Computed values

When Ag2 Al2 S1 Te3 (space group C2, no. 5) is calculated with GGA-PBEsol, the volume per atom is 27.3 Å3/atom.
When Al1 In1 Sb2 (space group Amm2, no. 38) is calculated with GGA-PBEsol, the volume per atom is 25.1 Å3/atom.
When Nb2 O8 Sc1 Y1 (space group P2, no. 3) is calculated with MACE-MPA-0 (machine-learned potential), the volume per atom is 12.7 Å3/atom.
We ran r²SCAN on FrAgSnCl4F2 (space group C2) and found that its volume per atom is 29.3 Å3/atom.
We ran GGA-PBEsol on orthorhombic MoGe<sub>2</sub> and found that its volume per atom is 15.5 Å3/atom. When MoGe2 (Pnma) is measured, the volume is 15.65 Å³/atom (diffraction).
When F6 Fr3 Ir1 (space group Fm-3m, no. 225) is calculated with PET-MAD-S 1.6 (machine-learned potential), the volume per atom is 22.7 Å3/atom.
When GaAl2In3P3Sb3 (space group Pmm2) is calculated with GGA-PBEsol, the volume per atom is 26.8 Å3/atom.
When omega-Ta is calculated with PET-OMat-S (machine-learned potential), the volume per atom is 18.7 Å3/atom. Measurements on Ta (P-421m) find a volume of 18.34 Å³/atom (diffraction).
When Al1 Cu2 Se2 Te1 (space group Cmc2<sub>1</sub>, no. 36) is calculated with r2SCAN+D3(BJ), the volume per atom is 22.5 Å3/atom.
When Br4 Cd2 Cl4 K1 Rb3 (space group Amm2, no. 38) is calculated with HSE06, the volume per atom is 33.7 Å3/atom.
We ran r²SCAN on InGa3AlAs3Sb2 (space group Cm) and found that its volume per atom is 26.3 Å3/atom.
When Al1 Mg2 Pd1 (space group P6<sub>3</sub>/mmc, no. 194) is calculated with PET-OMAD-S (machine-learned potential), the volume per atom is 17.8 Å3/atom.
When Cs2HfCl4Br2 (space group C2/m) is calculated with PET-MAD-S 1.6 (machine-learned potential), the volume per atom is 32.6 Å3/atom.
When As1 Cr1 Pd1 (space group P-62m, no. 189) is calculated with PET-OMat-S (machine-learned potential), the volume per atom is 15.5 Å3/atom.
We ran PET-OMat-S (machine-learned potential) on Br6 Li2 Mn1 Tl1 (space group P-1, no. 2) and found that its volume per atom is 31.0 Å3/atom.
When Fe2 Mn1 Ni1 (space group P-6m2, no. 187) is calculated with r²SCAN (remark: doubtful), the volume per atom is 12.2 Å3/atom.
When Co1 Ge2 (space group C2/m, no. 12) is calculated with r2SCAN+rVV10, the volume per atom is 14.1 Å3/atom.
We ran r²SCAN on Ba6 Pd2 Zn1 (space group P-31m, no. 162) and found that its volume per atom is 47.6 Å3/atom.
When chalcopyrite BeCN2 (space group I-42d) is calculated with PET-OMAD-S+D3(BJ) (machine-learned potential), the volume per atom is 6.0 Å3/atom.
When Al2 Cu2 Pd3 Pt1 (space group Fmm2, no. 42) is calculated with GGA-PBEsol, the volume per atom is 13.5 Å3/atom.
When Cu2 S2 Sn1 Te2 Zn1 (space group Fmm2, no. 42) is calculated with GGA-PBEsol, the volume per atom is 23.5 Å3/atom.
When Ag4 Al1 Co2 Cu1 (space group P4mm, no. 99) is calculated with EAM (force field), the volume per atom is 15.0 Å3/atom.
We ran GGA-PBEsol on Al3 Fe6 Ga1 Re6 (space group Fmm2, no. 42) and found that its volume per atom is 13.0 Å3/atom.
We ran PET-OMAD-S (machine-learned potential) on Ba2H3I (space group P-3m1) and found that its volume per atom is 22.6 Å3/atom.
When Bi1 I2 La1 O2 (space group P4mm, no. 99) is calculated with rev-vdW-DF2, the volume per atom is 25.5 Å3/atom.
We ran CHGNet 0.3.0 (machine-learned potential) on As1 S1 Sc2 (space group R-3m, no. 166) and found that its volume per atom is 19.7 Å3/atom.
When Al3 Ge2 Nb1 O14 Sr3 (space group P321, no. 150) is calculated with LDA, the volume per atom is 12.6 Å3/atom.
We ran PET-MAD-S 1.6 (machine-learned potential) on Ga1 Sr3 Zn3 (space group P-1, no. 2) and found that its volume per atom is 27.7 Å3/atom.
We ran GGA-PBEsol on Cd1 Cu2 Se3 Si1 Te1 (space group Cm, no. 8) and found that its volume per atom is 23.3 Å3/atom.
When Ca5 Ir3 O12 (space group P-62m, no. 189) is calculated with GGA-PBEsol, the volume per atom is 12.0 Å3/atom.
When Co5 Ni1 V2 (space group I4/mmm, no. 139) is calculated with SevenNet-l3i5 (machine-learned potential), the volume per atom is 10.9 Å3/atom.
We ran HSE12s on Cu2 Ge1 Se3 (space group Cc, no. 9) and found that its volume per atom is 21.9 Å3/atom. As measured, it has a volume of 21.48 Å³/atom (293 K, diffraction).